Q: What does EAM (force field) give for Ta$_5$W$_4$ (I4/mmm, tetragonal)?
A: The volume per atom is 17 Å³/atom.

Task: estimate the B3PW91 result for GeGa$_2$Te$_4$ (I$\bar{4}$, tetragonal).
Answer: volume per atom 34 Å³/atom

Q: What does r2SCAN give for Ta3Ga2N (P4132)?
A: The volume per atom is 14 Å³/atom.

Q: What does r²SCAN+D3(BJ) give for InClBr2 (C2)?
A: The volume per atom is 30 Å³/atom.

Task: estimate the SevenNet-0 (machine-learned potential) result for Sc2RuPd (P4/mmm).
Answer: volume per atom 17 Å³/atom

Q: What does PET-MAD-S 1.6 (machine-learned potential) give for AuAl (P4/nmm, tetragonal)?
A: The volume per atom is 17 Å³/atom.

Task: estimate the r2SCAN result for Ti$_4$C$_3$O (R$\bar{3}$m, rhombohedral).
Answer: volume per atom 10 Å³/atom

Q: What does PBEsol give for W$_4$Rh$_5$Zn (P4/mmm, tetragonal)?
A: The volume per atom is 14 Å³/atom.

Task: estimate the N12 result for In$_4$AlAsSb$_4$ (Cm, monoclinic).
Answer: volume per atom 32 Å³/atom

Q: What does r2SCAN give for Y$_2$Zn$_2$Al (P4/mbm, tetragonal)?
A: The volume per atom is 22 Å³/atom.

Q: What does PBEsol give for Cu$_2$CdSnTe$_4$ (Fmm2, orthorhombic)?
A: The volume per atom is 29 Å³/atom.

Task: estimate the PBEsol result for Ti$_3$MoGa$_2$ (P4/mmm, tetragonal).
Answer: volume per atom 15 Å³/atom

Q: What does SevenNet-0 (machine-learned potential) give for Sc4SiSe3 (I4/mmm)?
A: The volume per atom is 21 Å³/atom.

Task: estimate the PET-OMat-S (machine-learned potential) result for elemental silicon (Ia$\bar{3}$, cubic).
Answer: volume per atom 18 Å³/atom
When it is measured, the volume is 18.26 Å³/atom (diffraction).

Q: What does HSE06 give for Sc$_2$AsPO$_6$ (R3m, rhombohedral)?
A: The volume per atom is 14 Å³/atom.

Task: estimate the PBEsol result for Ba$_4$SrAu (P2$_1$/m, monoclinic).
Answer: volume per atom 50 Å³/atom

Task: estimate the HISS+SOC result for Cs$_3$AlGa$_2$Bi$_3$H$_3$ (R3, rhombohedral).
Answer: volume per atom 30 Å³/atom

Task: estimate the PBEsol result for HfTiTaFe (Fmmm, orthorhombic) (remark: doubtful: it relaxed to a cell whose proportions differ from the given one's by over 8%).
Answer: volume per atom 16 Å³/atom

Q: What does LDA give for Rb4ICl7 (Amm2)?
A: The volume per atom is 34 Å³/atom.

Q: What does r2SCAN give for CsK$_2$HSe$_2$O$_8$ (Cm, monoclinic)?
A: The volume per atom is 17 Å³/atom.

Task: estimate the HSE06+D3(BJ) result for Al3GaSn4Te4 (Pm).
Answer: volume per atom 31 Å³/atom

Task: estimate the PET-OMAD-S (machine-learned potential) result for Zr$_2$TaNbGe$_2$ (Immm, orthorhombic).
Answer: volume per atom 18 Å³/atom

Q: What does LDA give for gallium monosulfide (Cm, monoclinic)?
A: The volume per atom is 21 Å³/atom.
Measurements on GaS (P63/mmc) find a volume of 21.57 Å³/atom (diffraction).

Q: What does r²SCAN+rVV10 give for Sc$_4$CoPd$_2$Zn (R$\bar{3}$m, rhombohedral)?
A: The volume per atom is 17 Å³/atom.

Task: estimate the PBEsol result for AgIn2SbTe2 (Cmc21).
Answer: volume per atom 34 Å³/atom

Q: What does r2SCAN give for NiIn$_2$ (Fddd, orthorhombic)?
A: The volume per atom is 18 Å³/atom.

Q: What does GAM give for MgZn$_3$SeTe$_3$ (Pmm2, orthorhombic)?
A: The volume per atom is 31 Å³/atom.

Task: estimate the MACE-MPA-0 (machine-learned potential) result for Pt2ZnGe (P21/m).
Answer: volume per atom 17 Å³/atom

Task: estimate the PET-OMAD-S (machine-learned potential) result for HfZr$_3$Sb$_2$P$_2$ (Cm, monoclinic).
Answer: volume per atom 20 Å³/atom

Q: What does HSEsol give for LaAlPbGe (P3m1, trigonal)?
A: The volume per atom is 26 Å³/atom.

Q: What does r2SCAN give for Ti$_3$CN$_2$ (Cmcm, orthorhombic)?
A: The volume per atom is 10 Å³/atom.

Q: What does SevenNet-0+D3(BJ) (machine-learned potential) give for TeSeF (P$\bar{1}$, triclinic) (remark: doubtful: it relaxed to a cell whose proportions differ from the given one's by over 8%)?
A: The volume per atom is 21 Å³/atom.